Ta2Mo2S5Se3 [Pm], +1% biaxial strain in the (001) plane; PBE+D3(BJ); maximum distance from Mo to its first-shell neighbors 2.558 Å
In$_{2}$GaAlP$_{4}$ [R3m], under uniaxial strain of -2.4% in the [11$\bar{2}$0] direction; vdW-DF2; direction-averaged hole mass m$_{h}$ (harmonic mean) 0.198 m₀
InGaN2 [P-4m2]; PBEsol; ΔH$_{f}$ -0.42 eV atom⁻¹
CuTe$_{2}$Cl, freestanding sheet; PBEsol; ionization potential 5.06 eV
AgLiCl$_{2}$ [R$\bar{3}$m]; PBEsol; lowest Γ-point phonon frequency excluding acoustic modes (imaginary reported as negative) 85.24 cm-1
wurtzite carborundum, +2.25% shear deformation between [1$\bar{1}$00] and [0001]; PBEsol; ε$_{s}$ 10.6 [measured: unstrained SiC (6H, P63mc): static permittivity = 10 (300 K)]
Ba$_{2}$HfPbO$_{6}$ [P4/mmm]; HSE06@PBE; calculated lowest direct bandgap 1.848 eV
K$_{5}$NaSe$_{3}$ [P$\bar{6}$2m], keeping the Rb$_{5}$NaSe$_{3}$ lattice; r2SCAN (remark: doubtful); direction-averaged hole mass m$_{h}$ (harmonic mean) 2.040 m₀
gallium(III) antimonide (GaSb), at 2 GPa; GW (G0W0 from PBE); calculated lowest direct bandgap 0.931 eV [measured: GaSb (zinc blende, F-43m) at ambient pressure: band gap = 0.81 eV (0 K, low-temperature photoluminescence)]
YScTa$_{2}$O$_{8}$ [P2], under uniaxial strain of +0.8% in the [010] direction; MACE-MPA-0 (machine-learned potential); E$_{strained}$ − E$_{unstrained}$ 0.298 meV atom⁻¹; uniaxial normal stress (compression negative) 0.958 GPa
molybdenum(IV) selenide (MoSe$_{2}$), freestanding sheet; LDA; ionization potential 5.57 eV
InSb$_{3}$Se$_{6}$ [R3m]; vdW-DF-C09; calculated lowest direct bandgap 0.243 eV
SnSi$_{2}$ [I4/mmm], -2.25% biaxial strain parallel to (110), zero out-of-plane strain; GFN1-xTB (tight binding); E$_{strained}$ − E$_{unstrained}$ 16.97 meV atom⁻¹; mean biaxial stress (tension positive) -8.220 GPa
tungsten(IV) sulfide (WS$_{2}$), freestanding sheet, uniaxial Δa/a$_{0}$ = +4.5% at fixed transverse dimensions, with a the shortest lattice vector; PBE0@PBE; EA 3.76 eV
B2 NiMn [Pm$\bar{3}$m]; PBE; density of states N(E) averaged over approximately E$_{F}$ ± 0.2 eV 0.707 states/eV per atom; average v$_{F}$ 3.918 10⁵ m/s; spin polarization near the Fermi level -48.23 %; largest local spin magnetic moment μ$_{spin}$ 3.861 Bohr magnetons
rocksalt germanium(II) telluride; MACE-MPA-0 (machine-learned potential); bulk elastic modulus 49 GPa [measured: GeTe (R3m): bulk modulus = 36.7 GPa (resonant ultrasound spectroscopy at room temperature)]
Sc$_{2}$Y$_{3}$B$_{3}$N$_{8}$ [Pm]; r2SCAN; CBM effective mass 0.42 m₀
In$_{3}$B$_{3}$N$_{5}$As [P3m1]; PET-OMAD-S (machine-learned potential) (remark: without LO-TO splitting); highest-frequency Γ mode without LO–TO splitting 1143 cm-1
InAlAsSb [Pmm2], (001) biaxial strain, ε = -1.2%; PBE; V/N 29.1 A^3/atom
SnSi$_{5}$ [P3m1]; GFN1-xTB (tight binding); V/N 23.4 A^3/atom
Cr$_{6}$Ga$_{2}$Al$_{3}$ [P6$_{3}$mc]; PBE; ΔH$_{f}$ 0.01 eV atom⁻¹
W3S5Se, sheet, +0.75% uniaxial strain along a shortest lattice vector; PBE; calculated energy band gap 1.69 eV
TaWC$_{2}$ [R$\bar{3}$m], under uniaxial strain of +1.2% in the [1$\bar{1}$00] direction; PBE; V/N 10.9 A^3/atom
Sn$_{2}$Sb$_{2}$Se$_{5}$ [Cm]; PET-OMat-S (machine-learned potential); V/N 29.4 A^3/atom
La$_{2}$RuAlO$_{6}$ [P4/mmm]; PBE; V/N 11.9 A^3/atom
ordered Ga$_{0.25}$Al$_{0.75}$N [P$\bar{4}$3m], (001) biaxial strain, ε = -2%; PBEsol; calculated energy band gap 3.18 eV [measured: Ga0.25Al0.75N (alloy, wurtzite, P63mc): band gap = 5.25 eV (film, 300 K, deep-UV photoluminescence)]
ordered SrBr$_{1.5}$I$_{0.5}$ [P$\bar{6}$m2], (10$\bar{1}$0) biaxial strain, ε = +2.25%; LDA; V/N 46.4 A^3/atom
NbSn$_{2}$SSe$_{5}$, freestanding sheet; rev-vdW-DF2 (remark: doubtful); work function φ 5.62 eV
HfZr$_{2}$TiS$_{8}$ [Amm2]; PBE (remark: doubtful: it includes the strain energy of another functional's geometry); ΔH$_{f}$ -1.37 eV atom⁻¹
Mg$_{2}$EuCo$_{9}$ [P6$_{3}$/mmc]; PBE+U; lattice parameter along the a axis 4.941 Å; length of lattice vector c 15.67 Å
trisilicon tetranitride (Si$_{3}$N$_{4}$) [Fd$\bar{3}$m], keeping the Ge$_{3}$N$_{4}$ lattice; LAK; calculated energy band gap 3.50 eV [measured: unstrained Si3N4 (amorphous): band gap = 5.0 eV (stoichiometric)]
Co [Fm-3m]; PBE; elastic stiffness c12 171.1 GPa; elastic stiffness c44 143.1 GPa; largest local spin magnetic moment μ$_{spin}$ 1.680 Bohr magnetons; speed of sound (shear waves, polycrystal) 3.357 km s⁻¹; elastic Debye temperature θ$_{D}$ 503.2 K [measured: C12 = 160 GPa (298 K), C44 = 92 GPa (298 K), Debye temperature = 410 K (cubic); Co (cubic close-packed (fcc), nanocrystalline, Fm-3m): ordered moment = 1.8 μB (film, 21.6 nm, for Co, 300 K, SQUID magnetometry); Co (hcp, P63/mmc): transverse speed of sound = 3037 m/s (polycrystal)]